First-principles data

Formula & Space group & System & Method & Net moment [μB/atom] & measured \\
\hline
NaFeO2 & R-3m & +1.6% uniaxial strain along [0001] & DFT-LDA & 0.25 & - \\
cubic perovskite O$_3$RuSr & - & - & r2SCAN meta-GGA & 0.42 & O3RuSr (Pnma): net moment 0.324 μB/atom (roughly, extrapolated to 0 K, by SQUID magnetometry, on a single crystal) \\
Fe$_2$Pt$_3$ & #166 & FM ordering & PW91 & 1.13 & - \\
AgAl$_2$Ti & #225 & - & GGA-PBE & 0.18 & - \\